Simulation summary

crystal, space group, case, theory, remark, result, measured
InGa2P3, "Cm, #8", -, GGA-PBE, -, volume 22.7 Å³/atom, -
Mo3Al, "Immm, #71", +1.5% shear strain between [010] and [001], GGA-PBE, -, computed band gap 0.00 eV, "unstrained Mo3Al (A15, Pm-3n): band gap 0 eV (a metal, no gap)"
CaGa5, F-43m, -, MACE-MPA-0 (machine-learned potential), without LO-TO splitting, top optical phonon 208 cm-1, -
NaNbO3, Amm2, -3% uniaxial strain along [010], PET-OMat-S (machine-learned potential), -, volume 12.9 Å³/atom, unstrained NaNbO3 (Pbcm): volume 11.89 Å³/atom (diffraction)
ZrRe2Mo, P2/m, at 10 GPa, LAK, -, density of states within about 0.2 eV of the Fermi level 0.539 states/eV per atom; mean Fermi velocity 6.193 10⁵ m/s, -
GaTe, -, sheet, MS2, -, ionization energy 5.47 eV, -
RhPtCu6, P-6m2, "+2% biaxial strain in the (10-10) plane, other dimensions held", GGA-PBEsol, -, computed band gap 0.00 eV, -
ordered Sn0.5GeSi1.5N4, "Pm, #6", at 5 GPa, r²SCAN, without LO-TO splitting, top optical phonon 1040 cm-1, -
Sb2Te3, "R-3m, #166", at 4.5 GPa, HSE, -, computed band gap 0.00 eV, Sb2Te3 (R-3m) at ambient pressure: band gap 0.3 eV (300 K)
ordered GaP0.5Sb0.5, "P-4m2, #115", +0.5% biaxial strain in the (001) plane, PET-MAD-S 1.6 (machine-learned potential), -, "energy relative to the unstrained cell 0.379 meV/atom; mean in-plane stress, positive in tension 0.497 GPa", -
LiDyS2, "R-3m, #166", -, GGA-PBE, -, net moment 1.25 μB/atom, -
AlB5N6, "Cm, #8", at 8 GPa, LDA, -, lattice constant a 13.71 Å; lattice constant b 2.595 Å; lattice constant c 4.269 Å; density 3.609 g/cm³; mean distance to the nearest neighbour 1.557 Å; shortest distance from N to its first shell of neighbours 1.480 Å, -
ordered Hf0.5Zr0.5Se2, "I-4m2, #119", -1.5% uniaxial strain along [001], PET-OMat-S+D3(BJ) (machine-learned potential), -, volume 24.9 Å³/atom, -
In2AuSb3, "Cc, #9", -, PET-OMat-S (machine-learned potential), -, volume 34.3 Å³/atom, -
TiV2NbO8, "Cmmm, #65", +1.2% biaxial strain in the (100) plane, r²SCAN, -, lattice constant a 6.497 Å; lattice constant b 6.626 Å; lattice constant c 5.990 Å; density 4.774 g/cm³; mean distance to the nearest neighbour 1.962 Å; shortest distance from Ti to its first shell of neighbours 1.953 Å, -
Tl2SnCl6, "Fm-3m, #225", -, LDA, -, computed band gap 2.21 eV, -
In6P5As, "C222, #21", "+2.4% biaxial strain in the (001) plane, other dimensions held", r²SCAN, -, mean distance to the nearest neighbour 2.606 Å; shortest distance from In to its first shell of neighbours 2.599 Å; longest distance from In to its first shell of neighbours 2.663 Å, -
rock-salt ZnTe, "Fm-3m, #225", -, PET-OMAD-S (machine-learned potential), -, bulk modulus 57 GPa, "ZnTe (zinc blende (ZnTe-I), F-43m): bulk modulus 50.6 GPa (powder, high-pressure XRD)"
W2N, I41/amd, on the lattice of Ta2N, GGA-PBEsol, -, mean distance to the nearest neighbour 2.147 Å; mean distance from the W site to its 3 nearest neighbours 2.176 Å, -
V3PdCu3Mg, P4mm, -2.4% biaxial strain in the (001) plane, GGA-PBE, "doubtful: the average over energy may be far from the value at the Fermi level itself, and can even change the other way", density of states within about 0.2 eV of the Fermi level 0.619 states/eV per atom, -
HfSnS2Se2, "Pm, #6", -, PBE+D3(BJ), -, volume 23.9 Å³/atom, -
Mn2IrCoGe2, P-6m2, +1% biaxial strain in the (0001) plane, GGA-PBEsol, -, net moment 1.01 μB/atom, -
CsCl-type LaZn, Pm-3m, -, GGA-PBE, -, density of states within about 0.2 eV of the Fermi level 1.066 states/eV per atom; mean Fermi velocity 4.025 10⁵ m/s, -
SnHfSi2O8, P3m1, on the lattice of SnGeSi2O8, GGA-PBEsol, doubtful, hole mass (harmonic mean over directions) 2.204 m_e, -
CuCoCrF6, "P42nm, #102", -, PBE+U, -, net moment 0.00 μB/atom, -
Bi2Sb4SeTe8, "Cm, #8", -, PBE+D3(BJ), -, energy of formation -0.17 eV/atom, -
Mg2CdZnO4, P3m1, P3m1 order with 40% unlike pairs, GGA-PBEsol, -, lattice constant a 3.325 Å; lattice constant c 10.78 Å; density 4.673 g/cm³; mean distance to the nearest neighbour 1.993 Å, -
Mg4Zn3O7, "R-3m, #166", -1.2% biaxial strain in the (0001) plane, GGA-PBE, -, volume 9.7 Å³/atom, -
NaCl-type AgF, -, -0.5% biaxial strain in the (110) plane, GGA-PBE, -, mean Fermi velocity 2.109 10⁵ m/s, -
HfS2, -, "sheet, +3% uniaxial strain in its plane, at right angles to a shortest lattice vector, other dimensions held", MACE-MPA-0 (machine-learned potential), without LO-TO splitting, top optical phonon 315 cm-1, -
Ga4Se3S, P3m1, -, PBE+D3(BJ), -, mean electron mass 0.13 m_e, -
NbOS, "Cmmm, #65", at 3 GPa, GGA-PBE, -, volume 15.4 Å³/atom, -